Simulation summary

Compound  Space group  Case  Method  Remark  Result  lab value
cubic NaI (sodium iodide)  Fm-3m, #225  -  r2SCAN  -  calculated direct band gap 4.477 eV  band gap = 5.8 eV
trigonal Zr8Al4CN3  P-3m1, #164  -  PET-OMat-S (machine-learned potential)  -  lowest zone-centre optic mode frequency (negative when imaginary) 44.53 cm-1  -
CdSnO2  -  two-dimensional structure, with the lattice vectors of PbSnO2  HSE06@PBE  -  ionisation energy 5.00 eV  -
rhombohedral GaScO3  R3, #146  -  MACE-MPA-0 (machine-learned potential)  -  VRH shear modulus G 72.06 GPa; Hill-averaged Young's modulus 184.8 GPa; single-crystal elastic constant C11 296.3 GPa; single-crystal elastic constant C12 113.2 GPa; single-crystal elastic constant C13 66.04 GPa; single-crystal elastic constant C33 216.0 GPa  -
Si (silicon)  -  -  PBEsol  -  density 2.317 g/cc; average nearest-neighbor distance 2.356 Å; a-axis length 5.440 Å; shortest interatomic distance involving Si 2.356 Å  density = 2.33 g/cm³ (bulk), a = 5.431 Å (face-centred cubic)
cubic CuAl  Pm-3m, #221  -  AM05  -  electronic DOS in a window of about ±0.2 eV centered on the Fermi energy 0.342 states/eV per atom  -
trigonal Hf3S4Se2  P-3m1, #164  P-3m1 configuration, 17% heteroatomic pairs  B3LYP  -  calculated direct band gap 2.092 eV  -
rhombohedral NaLiTa2O6  R32, #155  +4.5% axial strain in the [1-100] direction  r2SCAN  doubtful  CBM effective mass 0.59 mₑ  -
orthorhombic HfTaTi2O8  Cmmm, #65  -  PBEsol  -  calculated E_g 0.00 eV  -
rhombohedral CuZnNI  R3m, #160  -  PET-OMat-S (machine-learned potential)  -  lowest zone-centre optic mode frequency (negative when imaginary) -66.95 cm-1  -
wurtzite InAs  P63mc  -  PET-OMAD-S (machine-learned potential)  -  volume 28.3 Å^3/atom  InAs (F-43m): volume = 27.79 Å³/atom (diffraction)
C15 HfZn2  Fd-3m  -  PET-OMat-S (machine-learned potential)  -  volume 16.5 Å^3/atom  volume = 16.34 Å³/atom (diffraction)